Simulation summary

MACE-MPA-0 (machine-learned potential) gives Ag<sub>4</sub>In<sub>2</sub>SbSn (space group Pmm2) (4.5 GPa) a cell volume per atom of 20.9 Å³ per atom. r2SCAN+D3(BJ) gives β-MgCl2 (space group P-3m1) (+1% biaxial strain in the (0001) plane) a CBM effective mass of 0.38 m₀. PBE predicts that HMo (space group P4<sub>2</sub>/mmc) has a cell volume per atom of 9.5 Å³ per atom. MS2 predicts that BiCuOTe (space group P4/nmm) (ε<sub>biax</sub> = -0.5% in the (001) plane) has a strain energy of 0.578 meV atom⁻¹ and a mean in-plane normal stress in the tension-positive convention of -0.732 GPa. r2SCAN gives CrMo<sub>2</sub>N<sub>4</sub>Ti (space group P2/m) a near-Fermi-level density of states (DOS, window half-width ≈ 0.4 eV) of 0.431 states/eV per atom and a maximum local spin moment of 2.359 μB. PBE gives Ba2TiRuO6 (space group Fm-3m) a total DOS at the Fermi energy of 0.234 states/eV per atom, a spin polarization around the Fermi energy of -99.92 % and a maximum local spin moment of 1.351 μB. EAM (force field) gives Ag<sub>2</sub>AlCu<sub>2</sub> (space group R3m) (ε<sub>biax</sub> = +1.6% in the (0001) plane) a strain energy of 4.117 meV atom⁻¹ and a mean in-plane normal stress in the tension-positive convention of 2.619 GPa. PBEsol gives Co<sub>2</sub>MnNi<sub>2</sub>Pt<sub>2</sub>Ru (space group P4/mmm) a net spin moment of 1.10 μB per atom. LDA (VWN) predicts that AgBr<sub>2</sub>Na (space group P3m1) has a CBM effective mass of 0.26 m₀. PBE+U gives Co<sub>2</sub>F<sub>2</sub>O<sub>4</sub>S (space group C2/c) a net spin moment of 0.00 μB per atom. PBEsol predicts that LiMnO<sub>4</sub>Rh (space group Imma) (uniaxial [100] strain of +2%, laterally clamped) has a CBM effective mass of 1.38 m₀. PET-OMat-S (machine-learned potential) gives FeNbP (space group F-43m) (remark: without LO-TO splitting) a highest phonon wavenumber at q = 0 (without LO–TO splitting) of 313 cm⁻¹. LAK gives O<sub>6</sub>ReTc (space group P4/mmm) a near-Fermi-level density of states (DOS, window half-width ≈ 0.2 eV) of 0.252 states/eV per atom. PBEsol gives Co<sub>2</sub>Ni<sub>2</sub>RuSi<sub>10</sub> (space group R3m) (under biaxial strain of +3.6% in the (0001) plane, other dimensions fixed) a near-Fermi-level density of states (DOS, window half-width ≈ 0.4 eV) of 0.351 states/eV per atom, a strain energy of 36.83 meV atom⁻¹ and a mean in-plane normal stress in the tension-positive convention of 11.53 GPa. vdW-DF2 predicts that ordered Mg<sub>0.4</sub>Zn<sub>0.6</sub>O (space group R3m) (8 GPa) has a CBM effective mass of 0.25 m₀. PBE predicts that O<sub>5</sub>SnW (space group Pm) (uniaxial [001] strain of -3.6%, laterally clamped) has a calculated energy band gap of 0.45 eV. r2SCAN predicts that Sn2SSe2Te (space group P3m1) (on the lattice of Mo2SSe2Te) has a near-Fermi-level density of states (DOS, window half-width ≈ 0.2 eV) of 0.447 states/eV per atom. rigid-ion Morse (force field) predicts that O<sub>3</sub>SiZn (space group C2/m) (ε<sub>biax</sub> = -1.6% in the (010) plane) (remark: doubtful: it relaxed to a cell whose proportions differ from the given one's by over 8%) has a cell volume per atom of 10.6 Å³ per atom. When unstrained O3SiZn (C2/c) is measured, the volume is 11.05 Å³/atom (diffraction). PBEsol predicts that ordered Ge<sub>0.25</sub>Si<sub>0.75</sub> (space group P3m1) has an a of 3.862 angstrom, a c-axis length of 6.378 angstrom, a density ρ of 3.163 g cm⁻³, an average nearest-neighbor distance ⟨d<sub>NN</sub>⟩ of 2.366 angstrom, a min. Si–1NN distance of 2.360 angstrom and a maximum first-shell bond length around silicon of 2.410 angstrom. PET-MAD-S 1.6 (machine-learned potential) gives H<sub>2</sub>KO<sub>3</sub>PTe (space group Cm) (uniaxial [010] strain of +2.4%, laterally clamped) a strain energy of 1.415 meV atom⁻¹ and a stress along the uniaxial loading direction (positive for tension) of 1.068 GPa. optB88-vdW gives AuF<sub>4</sub>Sb (space group Cmmm) a CBM effective mass of 0.69 m₀. PET-MAD-S 1.6 (machine-learned potential) gives In4AsN3 (space group P-43m) (+2.25% uniaxial strain along [111], other dimensions held) a strain energy of 5.179 meV atom⁻¹ and a stress along the uniaxial loading direction (positive for tension) of 3.975 GPa. r2SCAN gives BaGeH<sub>2</sub>O<sub>4</sub> (space group I-42d) a calculated minimum vertical band gap of 5.051 eV. BLYP predicts that a free-standing 2D crystal of GaSSeTl (remark: doubtful) has an ionization energy of 5.36 eV. BLYP predicts that WC-type NTa has a total DOS at the Fermi energy of 0.034 states/eV per atom. PET-OMat-S (machine-learned potential) gives CMg<sub>6</sub>NZn<sub>2</sub> (space group P4/mmm) (remark: without LO-TO splitting) a highest phonon wavenumber at q = 0 (without LO–TO splitting) of 587 cm⁻¹. optB88-vdW predicts that MnSe<sub>2</sub>Zn (space group P-3m1) has a cell volume per atom of 20.0 Å³ per atom. PET-MAD-S 1.6 (machine-learned potential) gives Hg6ZnS7 (space group I-4m2) (at 1 GPa) a cell volume per atom of 24.7 Å³ per atom. PBEsol predicts that GePdTi (space group P-62m) (-1% uniaxial deformation along [11-20]) has a c-axis length of 3.709 angstrom, a density ρ of 8.261 g cm⁻³, an average nearest-neighbor distance ⟨d<sub>NN</sub>⟩ of 2.539 angstrom, a min. Pd–1NN distance of 2.454 angstrom, a maximum first-shell bond length around palladium of 2.507 angstrom and a mean transverse normal strain of 0.362 %. When unstrained GePdTi (P-62m) is measured, a = 6.603, c = 3.7 Å (293 K, diffraction). PBE predicts that B<sub>3</sub>Co<sub>7</sub>Ho<sub>2</sub> (space group P6/mmm) has a cell volume per atom of 11.5 Å³ per atom. LDA predicts that Y3Pd4 (space group R-3) has a cell volume per atom of 19.3 Å³ per atom. SCAN predicts that ordered Hf<sub>0.5</sub>Ti<sub>0.5</sub>Se<sub>2</sub> (space group P2<sub>1</sub>/m) has a calculated energy band gap of 0.61 eV.